| Crystal | Space group | System | Method | Remark | Result | experiment |
|---|---|---|---|---|---|---|
| Cs2Na | P42/mnm | - | r²SCAN | - | largest atom-resolved magnetic moment 0.08 Bohr magnetons; volume magnetization μ0M 0.00 T; absolute spin polarisation at the Fermi level 21 %; ferromagnetic stabilization energy relative to the lowest competing magnetic order 18.8 meV per magnetic atom | - |
| FeOCl-type TiNI | - | - | rev-vdW-DF2 | - | computed energy gap 0.00 eV | - |
| TiTaVCo3Sn2Bi | Cm | (010)-oriented surface, no spin | GGA-PBEsol | - | workfunction 4.44 eV | - |
| AgTeS | P213 | (100)-oriented surface, slab: large | r²SCAN | - | O adsorption energy (r2SCAN) 1.60 eV; r2SCAN Ead(OH) 0.71 eV; r²SCAN adsorption energy difference ΔE_O − ΔE_OH 0.89 eV | - |
| V17Si40 | P1 | - | r²SCAN | with most of the surface rearranged | weighted surface energy of the Wulff shape 1.02 J/m^2; Wulff area ratio A_{hkl}/A_total for the dominant form 67 %; equilibrium crystal shape (ECS) flatness 3.71; crystal elongation from the Wulff construction 1.02 | - |
| L12 Mn3Ge | Pm-3m | - | r²SCAN | - | D_calc 7.13 g/cm^3; decomposition energy ΔEd (compound minus competing phases) 21 meV per atom; density of states at the Fermi energy 0.54 per eV per atom | - |
| PtAu2Se4 | P2/m | - | r2SCAN+D4 | - | D_calc 8.62 g/cm^3; decomposition energy ΔEd (compound minus competing phases) 42 meV per atom; density of states at the Fermi energy 0.05 per eV per atom | - |
| hexagonal Co2Ge | P63/mmc | (0001)-oriented surface | r²SCAN | - | surface energy σ 1.14 J/m^2 | - |
| α-GaPO4 | P3121 | - | HSE | - | magnetic moment per atom 0.00 μB/atom | - |
| Rb2Li2HfTe4 | C222 | interstitial Cu | r2SCAN+rVV10 | - | net cell magnetic moment change ΔM for one added Cu atom 0.00 Bohr magnetons | - |
| Lu3Al3Ti2O12 | Ia-3d | - | r²SCAN | - | shear elastic modulus 85 GPa; modulus of elasticity 220 GPa | - |
| CuSeO4 | P-1 | - | r2SCANh | - | volume per atom 12.1 A^3/atom | - |
| NaGaSe2 | Fdd2 | - | r2SCAN+rVV10 | - | volume per atom 25.0 A^3/atom | - |
| Hg2In8SnSe3S13 | R3m | - | r2SCAN+rVV10 | - | D_calc 5.44 g/cm^3; decomposition energy ΔEd (compound minus competing phases) 6 meV per atom | - |
| TiO(SeO3) | Pnma | - | r2SCAN+D4 | - | D_calc 3.97 g/cm^3; decomposition energy ΔEd (compound minus competing phases) 18 meV per atom | - |
| gamma-MnS | - | - | r²SCAN | - | volume per atom 21.4 A^3/atom | MnS (F-43m): volume = 21.95 Å³/atom (diffraction) |
| beta-CdC2O4 | - | - | r2SCAN+rVV10 | - | D_calc 4.16 g/cm^3; decomposition energy ΔEd (compound minus competing phases) 88 meV per atom; cohesive energy (E_coh) 5.33 eV atom⁻¹ | - |
| ScAg3Hg2 | C2/m | (11-2) surface | r²SCAN | - | workfunction 4.18 eV | - |
| NaTa2N3 | P63/mmc | - | r²SCAN | - | D_calc 10.38 g/cm^3; decomposition energy ΔEd (compound minus competing phases) 166 meV per atom; cohesive energy (E_coh) 6.26 eV atom⁻¹; density of states at the Fermi energy 0.41 per eV per atom | - |
| SrCaCuO2I2 | P4nc | - | optB88-vdW | - | magnetic moment per atom 0.00 μB/atom | - |
| TlHfO(AsO4) | P21/c | - | HSE | - | computed minimum direct energy gap 4.88 eV; computed SOC-corrected band gap 4.69 eV | - |
| NaCa14B5N15 | P4/m | - | r²SCAN | the magnetic order is undecided | largest atom-resolved magnetic moment 0.20 Bohr magnetons; volume magnetization μ0M 0.02 T; absolute spin polarisation at the Fermi level 94 %; ferromagnetic stabilization energy relative to the lowest competing magnetic order 0.0 meV per magnetic atom | - |
| Cu2BeSiTe4 | Pc | - | r2SCAN+rVV10 | - | D_calc 5.67 g/cm^3; decomposition energy ΔEd (compound minus competing phases) 13 meV per atom; cohesive energy (E_coh) 3.56 eV atom⁻¹ | - |
| Ta5PtZn2 | P-4m2 | (221)-oriented surface | r²SCAN | - | surface energy σ 2.35 J/m^2 | - |
| Ta4RePt2 | P21/m | (30-2)-oriented surface | r²SCAN | - | surface energy σ 2.38 J/m^2 | - |
| Mg2Zr3N5 | C2/m | - | r²SCAN | - | decomposition energy ΔEd (compound minus competing phases) 10 meV per atom; density of states at the Fermi energy 0.15 per eV per atom | - |
| TaNi5 | F-43m | - | r2SCAN, from the Fermi surface | - | ⟨ωp⟩ 3.38 eV | - |
| layered perovskite KLaTiO4 | - | - | HSE | - | computed minimum direct energy gap 4.25 eV | band gap = 4.09 eV (powder) |
| Ti3Co2 | P4/mmm | - | r²SCAN | - | enthalpy of formation -0.31 eV atom⁻¹ | - |
| CuZnGaO2(SO4) | Cc | - | HSE | - | computed energy gap 3.02 eV | - |
| Ba3Ta6Si4O26 | P-62m | - | r²SCAN | - | D_calc 6.15 g/cm^3; decomposition energy ΔEd (compound minus competing phases) -29 meV per atom; cohesive energy (E_coh) 6.98 eV atom⁻¹ | - |
| Sr2FeTiO6 | P4/mmm | - | r2SCAN+U | - | shear elastic modulus 110 GPa; modulus of elasticity 274 GPa | - |